Computed values

Compound & Symmetry & Case & Theory & Result & measured \\
\hline
Pt3PdSi2Ge2 & P1, triclinic & (2,2) superlattice & DFT-PBEsol & crystal density 11.99 g/cc; mean NN distance 2.445 Å; unit-cell parameter a 5.638 Å; lattice constant b 6.038 Å; c 7.265 Å; average distance between Si and its 8 nearest neighbours 2.605 Å & - \\
gallium(III) antimonide (GaSb) & - & 2D sheet, 180°-twisted bilayer, Sb-on-Ga stacking & r2SCAN+D3(BJ) & unit-cell parameter a 3.482 Å; mean NN distance 2.752 Å; vertical height h between the lowest and highest atoms 15.03 Å; centre-to-centre interlayer spacing 9.300 Å & - \\
PdRh & Pmmm, orthorhombic & (3,3) superlattice & DFT-PBE & crystal density 11.86 g/cc; mean NN distance 2.695 Å; unit-cell parameter a 2.742 Å; lattice constant b 3.866 Å; c 8.295 Å; average distance between Pd and its 12 nearest neighbours 2.765 Å & - \\
tantalum(III) nitride (TaN) & P-62m, hexagonal & - & DFT-PBE & atomic volume 11.5 Å³/atom & volume = 11.34 Å³/atom (diffraction) \\